DFT results

With CHGNet 0.3.0 (machine-learned potential), we obtain for tetragonal PdMoNb (P4/nmm) (under biaxial strain of -2% in the (001) plane) a volume of 16 Å³ per atom.
Calculations on tetragonal AgCuTi (I4mm) with HSE yield a magnetic moment of 0.2 μB per atom.
Calculations on cubic GaInCa6O2 (Fm-3m) (pressure: 2 GPa) with PBEsol+D3(BJ) yield a density of states within about 0.2 eV of the Fermi level of 0.742 states/eV per atom.
With r²SCAN, we obtain for hexagonal CrGe2 (P6_222) (at the lattice parameters of CrSi2) (remark: without LO-TO splitting) a highest zone-center phonon of 377 cm⁻¹.
Calculations on trigonal Ga3AgSc2 (P3m1) with MACE-MPA-0 (machine-learned potential) yield a volume of 19 Å³ per atom.
Calculations on Ti3GaC (Cmcm) with HSE yield a volume of 14 Å³ per atom.
With LAK, we obtain for tetragonal GaAlBaTe4 (P-42m) a calculated smallest direct gap of 1.482 eV.
With RPA@r2SCAN, we obtain for tetragonal Ni2HfSi2 (I4/mmm) a formation energy of -0.7 eV per atom.
With HSE, we obtain for orthorhombic AsNO (I2_12_12_1) (at the lattice parameters of PNO) a calculated band gap of 4.3 eV.
With BLYP, we obtain for In5PSb4 (R3m) (-1.5% biaxial strain in the (0001) plane) a calculated band gap of 0.0 eV.
When AgCa (Cmcm) is measured, the volume is 27.05 Å³/atom (diffraction). Calculations on orthorhombic AgCa (Cmcm) with SevenNet-l3i5 (machine-learned potential) yield a volume of 27 Å³ per atom.
Calculations on cubic NiWTi2 (Fm-3m) (uniaxial strain ε = +1% along [001]) with MACE-MPA-0 (machine-learned potential) yield an energy relative to the unstrained cell of 0.753 meV/atom and a uniaxial stress, positive in tension of 1.627 GPa.